DFT results

Within HSE06, Au₃InSb₂ (space group I4/mmm) is found to have a theoretical band gap of 0.00 eV.
SnCu (space group Cmcm) was studied in TPSS, where its volume equals 18.1 Å³/atom. Experiment gives SnCu (P63/mmc) a volume of 19.33 Å³/atom (diffraction).
Within vdW-DF-cx, CoI₃ (space group R-3) (at 1.5 gigapascals) is found to have a volume of 28.1 Å³/atom.
Within PBEsol, CaGaN (space group P4/mmm) is found to have a density of states within about 0.2 eV of the Fermi level of 0.302 states/eV per atom, a mean Fermi velocity of 6.836 10⁵ m/s, a Drude plasma energy (mean over directions) of 5.004 eV, a Drude plasma energy (in the basal plane) of 4.529 eV, a Drude plasma energy (along c) of 5.840 eV and a resistivity times mean free path, ρλ (mean over directions) of 14.83 10⁻¹⁶ Ω m².
Within HISS, CdGa₄Bi₄O (space group R3m) is found to have a theoretical band gap of 0.00 eV.
rutile NbO₂ (space group P4₂/mnm) was studied in PBEsol, where its density of states within about 0.2 eV of the Fermi level equals 0.497 states/eV per atom.
Hg₃Be₂Se₅ (space group R3m) was studied in PBEsol, where its lowest optical phonon at the zone centre (negative if imaginary) equals 14.61 cm⁻¹.
Within r2SCAN, Ca₂LaNbO₆ (space group R3) (at 8 gigapascals) is found to have a change in volume of -5.874 %.
Li2CdI4 (space group P-42m) (+2.4% biaxial strain in the (001) plane, other dimensions held) was studied in B1WC, where its theoretical band gap equals 3.62 eV.
Ti2HfN3 (space group Immm) was studied in HSE06, where its formation energy equals -1.78 eV/atom.
Hf₂ZrGa₃ (space group Cmmm) (under biaxial strain of +2.25% in the (001) plane, other dimensions fixed) was studied in r2SCAN, where its lowest optical phonon at the zone centre (negative if imaginary) equals 102.6 cm⁻¹.
Within r2SCAN, InAlPSb (space group R3m) (+2.4% uniaxial strain along [1-100], other dimensions held) is found to have an energy relative to the unstrained cell of 4.862 meV/atom and a uniaxial stress, positive in tension of 2.346 GPa.
Within PBEsol, ScSb2Se2S2Br (space group C2/m) is found to have a volume of 24.2 Å³/atom.
Within PET-OMat-S (machine-learned potential), Cu₂CdSnSe₂Te₂ (space group Fmm2) is found to have a volume of 28.1 Å³/atom.
Within r2SCAN, RuCo₂Ag (space group P3m1) (at 3 gigapascals) (remark: without LO-TO splitting) is found to have a highest zone-center phonon of 309 cm-1.
Mg₂PdSi₂ (space group P4/mbm) was studied in r²SCAN+SOC, where its density of states within about 0.2 eV of the Fermi level equals 0.295 states/eV per atom.
FeGeN₂ (space group P6₃/mmc) was studied in SCAN, where its magnetic moment equals 0.50 μB/atom.
Sc₂AuIn (space group P4/mmm) was studied in SG4 (remark: doubtful), where its mean Fermi velocity equals 3.200 10⁵ m/s.
GeB₂ZrS₃O₃ (space group P1) was studied in r²SCAN+rVV10, where its theoretical smallest direct gap equals 2.642 eV.
Within DSH, Cs₂TiF₄Cl₂ (space group C2/m) (biaxial ε_∥ = +1.6%, (001) plane) is found to have a theoretical smallest direct gap of 8.218 eV.
Within HISS, SrTi2Ir3 (space group P4/mmm) (on the lattice of LaTi2Ir3) is found to have a theoretical band gap of 0.00 eV.
Within LDA, TiRu₂Al₃ (space group Pm) is found to have a formation energy of -0.47 eV/atom.
NaOsF₆ (space group R-3) was studied in HSE06 (remark: without LO-TO splitting), where its highest zone-center phonon equals 700 cm-1.
Within PET-OMAD-S (machine-learned potential), InSn₇ (space group I-42m) is found to have a volume of 26.7 Å³/atom.